{"formula": "RbLaO₂", "sg": "R3̄m", "case": "at 2.5 GPa", "xc": "AM05", "cell volume per atom [Å^3/atom]": 18.9, "experimental value": "RbLaO2 (R-3m) at ambient pressure: volume 19.82 Å³/atom (diffraction)"}
{"formula": "O3-NaScO₂", "sg": "R3̄m", "case": "+2% biaxial strain in the (0001) plane", "xc": "GGA-PBEsol", "remark": "doubtful", "orientationally averaged effective hole mass (harmonic average) [mₑ]": 0.969}
{"formula": "L21 ZrCu₂Al", "xc": "LDA+SOC", "DOS within ~0.2 eV of EF [states/eV per atom]": 0.319, "Fermi velocity averaged over the Fermi surface [10⁵ m/s]": 7.087}
{"formula": "Na", "sg": "Im3̄m", "case": "at 4 GPa", "xc": "r²SCAN", "DOS within ~0.2 eV of EF [states/eV per atom]": 0.377, "Fermi velocity averaged over the Fermi surface [10⁵ m/s]": 11.87, "isotropically averaged Drude plasma energy [eV]": 6.990, "mean ρ0 × λ over crystal directions [10⁻¹⁶ Ω m²]": 11.65, "experimental value": "Na (bcc, Im-3m) at ambient pressure: plasma energy 5.71 eV (optical)"}
{"formula": "zinc-blende ZnSe", "sg": "F-43m", "xc": "GGA-PBEsol", "Hill-averaged shear modulus GH [GPa]": 28.72, "Young's modulus (Voigt–Reuss–Hill average) [GPa]": 75.23, "elastic modulus C11 [GPa]": 89.62, "elastic modulus C12 [GPa]": 54.05, "elastic modulus C44 [GPa]": 39.61, "experimental value": "shear modulus 28.5 GPa (polycrystal), Young's modulus 70.3 GPa (polycrystal, CVD material), C11 81 GPa (cubic, 293 K), C12 50.6 GPa (295 K, ultrasonic pulse echo), C44 39.84 GPa (cubic, single crystal, 300 K, ultrasonic)"}
{"formula": "L10 NiCu", "xc": "r²SCAN", "Fermi velocity averaged over the Fermi surface [10⁵ m/s]": 3.114, "isotropically averaged Drude plasma energy [eV]": 6.069, "ab-plane unscreened plasma frequency [eV]": 6.333, "intraband plasma frequency ωp (E ∥ c) [eV]": 5.503, "mean ρ0 × λ over crystal directions [10⁻¹⁶ Ω m²]": 6.522, "ρλ figure of merit for basal-plane transport [10⁻¹⁶ Ω m²]": 5.772}
{"formula": "2H-LiNbS2", "sg": "P63/mmc", "xc": "rev-vdW-DF2", "cell volume per atom [Å^3/atom]": 15.9, "experimental value": "volume 15.49 Å³/atom (diffraction)"}
{"formula": "rock-salt SrO", "sg": "Fm-3m", "case": "+0.75% biaxial strain in the (001) plane", "xc": "PET-OMAD-S (machine-learned potential)", "E_strained − E_unstrained [meV per atom]": 1.143, "average in-plane stress (tensile positive) [GPa]": 1.411}
{"formula": "L12 Pt₃Sn", "sg": "Pm3̄m", "xc": "revPBE", "DOS within ~0.2 eV of EF [states/eV per atom]": 0.289, "Fermi velocity averaged over the Fermi surface [10⁵ m/s]": 3.126}
{"formula": "ordered ZnSe₀.₅Te₀.₅", "sg": "P4̄m2", "case": "+2% uniaxial strain along [001]", "xc": "GGA-PBEsol", "cell volume per atom [Å^3/atom]": 25.2}
{"formula": "AuIn₂", "sg": "Fm3̄m", "case": "-1% uniaxial strain along [001]", "xc": "r²SCAN", "ρ(300 K) [uOhm cm]": 7.9, "experimental value": "unstrained AuIn2 (Fm-3m): resistivity 6.3 μΩ cm (273 K)"}
{"formula": "YNiSb", "sg": "F-43m", "case": "at 2 GPa", "xc": "GGA-PBEsol", "a-axis length [Å]": 6.232, "volumetric mass density [g cm⁻³]": 7.393, "average nearest-neighbour interatomic distance [Å]": 2.698, "shortest Ni–X distance (X in the first shell) [Å]": 2.698, "maximum first-shell bond length around nickel [Å]": 2.698, "volumetric strain [%]": -1.847, "experimental value": "YNiSb (F-43m) at ambient pressure: a = 6.312 Å (diffraction)"}